At the r2SCAN+rVV10 level, SiC$_{7}$ in P$\bar{4}$3m, No. 215 shows a calculated direct gap E$_{g}$,dir of 3.179 eV.
According to DFT (PBE), GaInAs$_{2}$ in P3m1, No. 156 has an atomic volume of 27 A^3/atom.
At the non-SCC DFTB (tight binding) level, 21R-SiC in R3m, No. 160 shows a Voigt–Reuss–Hill shear modulus of 186.4 GPa, a modulus of elasticity (Hill average) of 425.4 GPa, a C$_{11}$ of 461.3 GPa, a C$_{12}$ of 83.62 GPa, a C$_{13}$ of 48.65 GPa and a C$_{33}$ of 494.6 GPa. In experiments on SiC (6H, P63mc), the Young's modulus is 450 GPa (approximate value). In experiments on SiC (phase not stated), the shear modulus is 174 GPa.
At the DFT (PBE) level, B4PN3 in P-43m shows an orientationally averaged effective hole mass (harmonic average) of 0.428 m_0, a Voigt–Reuss–Hill shear modulus of 261.2 GPa, a modulus of elasticity (Hill average) of 596.6 GPa, a C$_{11}$ of 566.2 GPa and a C$_{12}$ of 133.4 GPa.
According to DFT (PBEsol), PdRb$_{2}$Br$_{4}$ in P4/mmm, No. 123 has a low-frequency dielectric constant of 5.
According to rigid-ion Morse (force field), ZnMgO$_{2}$ in Pmn2$_{1}$, No. 31 (remark: without LO-TO splitting) has a highest phonon wavenumber at q = 0 (without LO–TO splitting) of 690 cm-1.
According to DFT (PBEsol), Zr$_{2}$GeO$_{6}$ in Immm, No. 71 has a calculated direct gap E$_{g}$,dir of 1.016 eV.
According to PET-OMat-S (machine-learned potential), D0a Ni$_{3}$Ta (ε_[001] = -1.2%, uniaxial) has an atomic volume of 12 A^3/atom. As measured, unstrained Ni3Ta (Pmmn) has a volume of 12.34 Å³/atom (diffraction).
According to DFT (PBEsol), rock-salt AgF in Fm$\bar{3}$m, No. 225 has a mean Fermi speed of 2.142 10⁵ m/s.
According to DFT (PBEsol), rock-salt NbC in Fm-3m has a D$_{calc}$ of 7.915 g/cm³, an average nearest-neighbour interatomic distance of 2.224 Å, a lattice parameter a of 4.449 Å and a mean distance d$_{avg}$ of the 6 nearest atoms from the Nb site of 2.224 Å. Experiment gives it a density of 7.82 g/cm³ (cubic, 298 K) and a = 4.46 Å (fcc, pyrolytic deposit).
According to DFT (PBE), YCrO3 in R3c (remark: doubtful) has an electron effective mass m* of 1.13 m_0.
According to MACE-MPA-0 (machine-learned potential), Y$_{2}$Mg$_{3}$Sb$_{4}$ in P$\bar{4}$3m, No. 215 (remark: without LO-TO splitting) has a highest phonon wavenumber at q = 0 (without LO–TO splitting) of 232 cm-1.